{"compound": "YZrCu2Al2", "space_group": "P-6m2", "method": "GGA-PBEsol", "K0 [GPa]": 98}
{"compound": "TaNO", "space_group": "C2/m", "system": "-2.4% biaxial strain in the (001) plane, other dimensions held", "method": "r²SCAN", "softest optical mode frequency at q = 0 (negative if unstable) [cm⁻¹]": 80.67, "average ε∞": 6.633, "isotropically averaged refractive index n(λ → ∞)": 2.575}
{"compound": "InGaB2N4", "space_group": "I-42m", "method": "r2SCAN+rVV10", "electron effective mass [m_0]": 0.28}
{"compound": "In2GaAsSb2", "space_group": "P-4m2", "method": "PET-OMat-S (machine-learned potential)", "average volume per atom [A^3/atom]": 32.0}
{"compound": "SnPb3SeTe3", "space_group": "R3m", "method": "PET-OMAD-S (machine-learned potential)", "remark": "without LO-TO splitting", "highest-frequency Γ mode without LO–TO splitting [cm⁻¹]": 134}
{"compound": "RbAuClF2", "space_group": "C2/m", "method": "GGA-PBEsol", "formation enthalpy [eV per atom]": -1.51}
{"compound": "V2Nb2CN3", "space_group": "Amm2", "method": "r2SCAN+rVV10", "D(E) averaged from about 0.2 eV below to about 0.2 eV above EF [states/eV per atom]": 0.513}
{"compound": "Ti2C (dititanium carbide)", "space_group": "Pbcn", "method": "WC", "computed Eg [eV]": 0.00}
{"compound": "Nb2W5", "space_group": "R-3m", "system": "+1% biaxial strain in the (0001) plane, other dimensions held", "method": "GGA-PBEsol", "D(E) averaged from about 0.2 eV below to about 0.2 eV above EF [states/eV per atom]": 0.394, "E_strained − E_unstrained [meV/atom]": 6.171, "direction-averaged in-plane stress σip (positive for tension) [GPa]": 6.018}
{"compound": "LaAuSn", "space_group": "F-43m", "method": "GGA-PBEsol", "formation enthalpy [eV per atom]": -0.89}
{"compound": "RbScSe2", "space_group": "R-3m", "method": "r2SCANh", "computed direct band gap [eV]": 3.082}
{"compound": "Sn5Ge4Pb3", "space_group": "Cm", "method": "r2SCAN+SOC", "remark": "doubtful: it includes the strain energy of another functional's geometry", "formation enthalpy [eV per atom]": 0.16}
{"compound": "Li3Cl2At", "space_group": "Imm2", "method": "GGA-PBEsol", "softest optical mode frequency at q = 0 (negative if unstable) [cm⁻¹]": 55.74, "average ε∞": 3.145, "isotropically averaged refractive index n(λ → ∞)": 1.774}
{"compound": "ordered Al0.75In0.25P", "space_group": "Cm", "method": "r²SCAN", "density [g/cc]": 3.060, "average nearest-neighbor distance [angstrom]": 2.387, "lattice parameter along the a axis [angstrom]": 14.62, "lattice constant b [angstrom]": 3.934, "length of lattice vector c [angstrom]": 6.814, "lattice angle β of the conventional cell [degrees]": 117.7}
{"compound": "MgZr4Zn", "space_group": "P4/mmm", "method": "GGA-PBEsol", "D(E) averaged from about 0.4 eV below to about 0.4 eV above EF [states/eV per atom]": 0.973}
{"compound": "Cu3Co", "space_group": "Pmmm", "method": "rVV10", "total magnetic moment per atom [Bohr magnetons per atom]": 0.37}
{"compound": "MgTe", "space_group": "F-43m", "system": "-3% biaxial strain in the (111) plane, other dimensions held", "method": "LDA", "E_strained − E_unstrained [meV/atom]": 17.51, "direction-averaged in-plane stress σip (positive for tension) [GPa]": -3.002}
{"compound": "CaScCu2Pb2", "space_group": "P-3m1", "system": "biaxially strained by +1.5% in the (0001) plane", "method": "r²SCAN", "remark": "doubtful", "E_strained − E_unstrained [meV/atom]": 3.680}
{"compound": "AuZn", "space_group": "I41/amd", "method": "GGA-PBEsol", "average volume per atom [A^3/atom]": 15.3, "expt.": "AuZn (Pm-3m): volume 16.23 Å³/atom (diffraction)"}
{"compound": "NaAsCO", "space_group": "R-3", "method": "GGA-PBEsol", "formation enthalpy [eV per atom]": -0.04}
{"compound": "Mg3BN3 (magnesium boronitride)", "space_group": "P4/mmm", "system": "biaxially strained by -3% in the (001) plane", "method": "r²SCAN", "softest optical mode frequency at q = 0 (negative if unstable) [cm⁻¹]": 151.9, "average lattice thermal conductivity at 300 K [W m-1 K-1]": 28.30, "300 K lattice thermal conductivity (LTC) transverse to the c axis [W m-1 K-1]": 32.67, "average lattice thermal conductivity of the isotopically pure crystal at 300 K [W m-1 K-1]": 29.37}
{"compound": "Mg2NbRh4In", "space_group": "P4/mmm", "method": "r²SCAN", "bulk resistivity at room temperature [μΩ·cm]": 11.4}
{"compound": "Ba3MgO4", "space_group": "Pmmm", "method": "GGA-PBEsol", "formation enthalpy [eV per atom]": -2.34}
{"compound": "YAlO3", "space_group": "P3m1", "method": "GGA-PBEsol", "softest optical mode frequency at q = 0 (negative if unstable) [cm⁻¹]": 139.2, "average ε∞": 4.090, "isotropically averaged refractive index n(λ → ∞)": 2.022, "ne − no": -0.081, "expt.": "YAlO3 (Pnma): refractive index 1.95 (single crystal, at 370 nm, Ce-activated), size of the birefringence 0.017 (single crystal, at 589 nm); YAlO3 (orthorhombic distorted perovskite (Pbnm), Pnma): electronic permittivity 3.7 (single crystal, along c, 300 K, spectroscopic ellipsometry)"}
{"compound": "In3Al4P4As3", "space_group": "R3m", "method": "GGA-PBEsol", "remark": "without LO-TO splitting", "highest-frequency Γ mode without LO–TO splitting [cm⁻¹]": 441}
{"compound": "ZrIrP", "space_group": "F-43m", "method": "r2SCAN+D3(BJ)+SOC", "electron effective mass [m_0]": 0.20}
{"compound": "Sr2Mg2SeS3", "space_group": "Pmm2", "method": "r²SCAN", "orientationally averaged effective hole mass (harmonic average) [m_0]": 0.606, "frequency of the highest optical mode at Γ in the computed cell [cm⁻¹]": 378.1}
{"compound": "SrAgCuZn", "space_group": "R3m", "method": "r2SCAN+D3(BJ)-ATM", "formation enthalpy [eV per atom]": -0.14}
{"compound": "Li2YScSe4", "space_group": "P2/m", "method": "PBE0-1/3", "computed Eg [eV]": 3.42}
{"compound": "TiCoSi", "space_group": "P-62m", "method": "PET-OMat-S (machine-learned potential)", "average volume per atom [A^3/atom]": 13.0}
{"compound": "TiPdGe", "space_group": "P-62m", "method": "HSE06", "D(E) averaged from about 0.2 eV below to about 0.2 eV above EF [states/eV per atom]": 0.234}
{"compound": "BaSrH3I", "space_group": "C2/m", "method": "GGA-PBEsol", "formation enthalpy [eV per atom]": -0.97}